First-principles data

Crystal	Symmetry	Case	Theory	Result	expt.
PdGaO2	R-3m	-	DFT (r2SCAN)	lattice parameter a 2.928 Å; lattice parameter c 18.22 Å; density 7.666 g/cm^3; average nearest-neighbor distance 1.984 Å; mean interatomic distance between gallium and its 6 nearest neighbouring atoms 1.971 Å	-
LiNbO3-type ZnTiO3	R3c	-	DFT (r2SCAN)	lattice parameter a 5.083 Å; lattice parameter c 13.75 Å; density 5.222 g/cm^3; average nearest-neighbor distance 1.889 Å; minimum first-shell distance around Ti 1.858 Å; distance from Ti to its farthest first-shell neighbor 1.858 Å	a = 5.095, c = 13.718 Å (LiNbO3 type); ZnTiO3 (R-3): density = 5.12 g/cm³ (298 K)
Tl4InBr3I2	C2/m	-	DFT (r2SCAN)	lattice parameter a 17.15 Å; cell length b 4.709 Å; lattice parameter c 12.22 Å; density 5.948 g/cm^3; average nearest-neighbor distance 3.285 Å; conventional unit-cell parameter β 126.2 °	-
Gd3CuO6	P-1	-	DFT (PBEsol)	lattice parameter a 3.663 Å; cell length b 5.423 Å; lattice parameter c 6.773 Å; density 7.992 g/cm^3; average nearest-neighbor distance 2.043 Å	-
In4NP3	Cm	-	DFT (r2SCAN)	lattice parameter a 13.32 Å; cell length b 4.014 Å; lattice parameter c 6.958 Å; density 5.138 g/cm^3; average nearest-neighbor distance 2.363 Å; conventional unit-cell parameter β 100.5 °	-
Y2Ni6B	Fm-3m	-	DFT (r2SCAN)	lattice parameter a 7.772 Å; density 7.653 g/cm^3; average nearest-neighbor distance 2.188 Å	-
ZnS	R3m	(0001) in-plane biaxial strain of +4.5%	hybrid DFT (HSE06)	lattice parameter a 4.008 Å; lattice parameter c 36.66 Å; density 3.808 g/cm^3; average nearest-neighbor distance 2.358 Å; minimum first-shell distance around S 2.357 Å; distance from S to its farthest first-shell neighbor 2.418 Å	unstrained ZnS (12R, R3m): a = 3.82, c = 37.44 Å; unstrained ZnS (α, hexagonal, P63mc): density = 3.98 g/cm³
VWCN	P3m1	-0.8% strain applied along the [11-20] axis	DFT (r2SCAN)	lattice parameter a 2.838 Å; lattice parameter c 5.492 Å; density 11.36 g/cm^3; average nearest-neighbor distance 2.122 Å; minimum first-shell distance around N 2.128 Å; distance from N to its farthest first-shell neighbor 2.156 Å	-
PdZrF6	R-3	-	DFT (PBEsol)	lattice parameter a 5.801 Å; lattice parameter c 14.37 Å; density 3.708 g/cm^3; average nearest-neighbor distance 2.023 Å	-
AgC2N3	Pnma	-3% strain applied along the [001] axis	DFT (r2SCAN)	lattice parameter a 16.13 Å; cell length b 3.600 Å; lattice parameter c 6.022 Å; density 3.303 g/cm^3; average nearest-neighbor distance 1.339 Å; minimum first-shell distance around C 1.167 Å	AgC2N3 (Pnma): a = 16.133, b = 3.612, c = 5.983 Å (diffraction, on the paper's own axes)
AsF4	P1	-	rVV10	lattice parameter a 4.756 Å; cell length b 4.787 Å; lattice parameter c 6.919 Å; density 3.497 g/cm^3; average nearest-neighbor distance 1.771 Å; minimum first-shell distance around As 1.743 Å	-
1T-MnSe2	P-3m1	+1.5% biaxial strain in the (0001) plane	r2SCAN+rVV10	lattice parameter a 3.626 Å; lattice parameter c 5.553 Å; density 5.591 g/cm^3; average nearest-neighbor distance 2.499 Å; minimum first-shell distance around Se 2.499 Å; distance from Se to its farthest first-shell neighbor 2.499 Å	-